Q: What does r2SCAN give for Sr2Sc3InO8 in Cm (+2.25% biaxial strain in the (100) plane) (remark: without LO-TO splitting)?
A: The highest zone-center phonon frequency is 630 cm⁻¹.

Q: What does HSE12s give for TaNbV3 intermetallic in Cm, #8 (under 3 GPa)?
A: The theoretical band gap is 0.00 eV.

Task: estimate the PET-OMat-S+D3(BJ) (machine-learned potential) result for stannite Cu2CdGeSe4 in I-42m, #121.
Answer: lowest optical phonon at the zone centre (negative if imaginary) 35.99 cm⁻¹

Task: estimate the PBEsol result for ferroelectric LiNbO3 in R3c.
Answer: volume 10.5 Å³ per atom
When it is measured, the volume is 10.55 Å³/atom (diffraction).

Task: estimate the r2SCAN result for SrMgZnGa2 intermetallic in I-4m2, #119 (remark: without LO-TO splitting).
Answer: highest zone-center phonon frequency 247 cm⁻¹

Q: What does rev-vdW-DF2 give for Sr3MgIn2 intermetallic in P4/mmm, #123 (remark: doubtful: it includes the strain energy of another functional's geometry)?
A: The formation energy is -0.36 eV per atom.

Q: What does PBEsol give for MoIr intermetallic in P-6m2, #187 (remark: without LO-TO splitting)?
A: The highest zone-center phonon frequency is 201 cm⁻¹.

Task: estimate the HSEsol result for Zr4CN2 in I-4m2 (on the lattice of Nb4CN2).
Answer: theoretical band gap 0.00 eV

Q: What does BEEF-vdW give for Mg2HfZn6 in P6/mmm?
A: The volume is 17.3 Å³ per atom.

Q: What does PBEsol give for Sr2Li3Al4Si in P-4m2?
A: The formation energy is -0.14 eV per atom.

Task: estimate the r2SCAN result for Au5Cu intermetallic in P4/mmm, #123.
Answer: resistivity times mean free path, ρλ (along c) 9.261 10⁻¹⁶ Ω m²

Task: estimate the r2SCAN result for Hf2PdSi2 (hafnium palladium silicide) in Immm, #71 (under 3 GPa).
Answer: lowest optical phonon at the zone centre (negative if imaginary) 121.8 cm⁻¹